Computed values

Within HSE03, rubidium calcium hydride (RbCaH₃) (No. 221) (under biaxial strain of +0.8% in the (001) plane) is found to have a cell volume per atom of 18.8 Å3/atom. In experiments on unstrained RbCaH3 (Pm-3m), the volume is 18.80 Å³/atom (diffraction).

FePt4AgGa2 (P4/mmm) was studied in PBEsol+DMFT (remark: not the ground state), where its largest paramagnetic-state d-shell local moment at long times equals 2.793 μB and its largest instantaneous d-shell moment m_inst equals 2.932 μB.

Within hybrid DFT (HSE06), Pd₃Cu₂In₂ (No. 166) (under biaxial strain of -1% in the (0001) plane) is found to have a DOS within ~0.2 eV of EF of 0.281 states/eV per atom, a total energy per atom referenced to zero strain of 2.689 meV atom⁻¹ and a mean biaxial stress (tension positive) of -2.743 GPa.

Within WC, Nb₂AlN (No. 194) is found to have a DOS within ~0.2 eV of EF of 0.278 states/eV per atom.

Within rSCAN, SnTiPtSe₆ (No. 162) (remark: doubtful: it includes the strain energy of another functional's geometry) is found to have a ΔE relative to the P312 configuration of -41.27 meV atom⁻¹.

Within DD-PBE0, Cs2Rb2AgAuP2 (C2) (+1.2% shear strain between [010] and [100]) is found to have a calculated bandgap of 1.78 eV.

Ti₅As₃ (No. 193) was studied in SevenNet-0 (machine-learned potential), where its E_f equals -0.94 eV per atom.

Within HSEsol, Ba₂SnO₂S₂ (No. 11) is found to have an E_onset (α = 10 μm⁻¹) of 4.285 eV, a power reflection coefficient at 589 nm of 13.45 %, a refractive index n (λ = 589 nm) of 2.158, a k (589 nm) of 0.000, a refractive index n (λ = 193 nm) of 2.559 and a k (193 nm) of 1.232.

Within PET-OMat-S (machine-learned potential), CeIrAl₄Ga₂ (No. 123) (remark: without LO-TO splitting) is found to have a highest-frequency Γ mode without LO–TO splitting of 338 cm-1.

LaNiO6Br (P312) (spins up-up-down) was studied in hybrid DFT (HSE06), where its max. atomic spin moment ms equals 1.683 μB.

Within DFT (r2SCAN), CaNi2AlSi (I-4m2) (on the lattice of CaNi2AlGa) is found to have a mean nearest-neighbour distance of 2.528 angstrom and an avg. NN distance at the Si site (4 neighbors) of 2.383 angstrom.

Within HSEsol, Sc₂FeAl₄Si₂ (No. 139) is found to have a cell volume per atom of 16.1 Å3/atom.

ordered Ga₀.₅Al₀.₅As (No. 115) (applied [100]–[001] shear of +3.6%) was studied in AM05, where its harmonic mean of the directional hole effective masses equals 0.160 m0, its total energy per atom referenced to zero strain equals 4.922 meV atom⁻¹ and its shearing stress equals 1.911 GPa.

Within DFT (r2SCAN), HfTiN2O (I4mm) is found to have a second-order elastic constant C33 of 276.1 GPa, a second-order elastic constant C44 of 23.93 GPa, a Poisson's ratio from the Hill-averaged bulk and shear moduli of 0.378, a longitudinal acoustic velocity (polycrystalline average) of 6.393 km s⁻¹, a shear sound speed (polycrystalline) of 2.832 km s⁻¹ and an elastic Debye temperature θD of 380.4 K.

V₃O₄Se₂ (No. 156) was studied in HSE06+D3(BJ) (remark: doubtful), where its cell volume per atom equals 12.4 Å3/atom.

Sc4C3 (I-43d) (+0.5% biaxial strain in the (001) plane) was studied in DFT (PBEsol), where its cell volume per atom equals 13.1 Å3/atom.

Within hybrid DFT (HSE06), Tl₂SnBr₆ (No. 225) is found to have a calculated Eg (direct) of 2.147 eV.

Within DFT (r2SCAN), Ba4Au8SnBiAs6 (I-42m) is found to have a calculated density of 9.908 g/cm3, a mean nearest-neighbour distance of 2.823 angstrom, a unit cell dimension a of 6.668 angstrom, a lattice constant c of 21.88 angstrom and a mean distance between the Au site and its first-shell neighbors of 2.749 angstrom.

Within revTPSS, SbTlF₆ (No. 148) is found to have a me* of 1.03 m0.

Within SevenNet-l3i5 (machine-learned potential), Mo2Ni7 (C2/m) is found to have a cell volume per atom of 11.7 Å3/atom.

Within r²SCAN+D3(BJ)-ATM, TiPd₅Si (No. 123) is found to have a DOS within ~0.2 eV of EF of 0.424 states/eV per atom.

Within rVV10, C₆H₈F₄Hg₂N₂ (No. 2) (remark: doubtful) is found to have a harmonic mean of the directional hole effective masses of 1.860 m0.

Within rev-vdW-DF2, carbon subsulfide (C₃S₂) (No. 64) (applied [100]–[010] shear of +3%) is found to have a total energy per atom referenced to zero strain of 0.164 meV atom⁻¹ and a shearing stress of 0.089 GPa.

Within DFT (PBEsol), GaAl₂PAs₂ (No. 44) (under biaxial strain of -3% in the (100) plane) is found to have a unit cell dimension a of 4.044 angstrom, a cell parameter along the b axis of 11.53 angstrom, a lattice constant c of 5.432 angstrom, a calculated density of 3.994 g/cm3, a mean nearest-neighbour distance of 2.360 angstrom and a minimum distance from As to its nearest neighbors of 2.406 angstrom.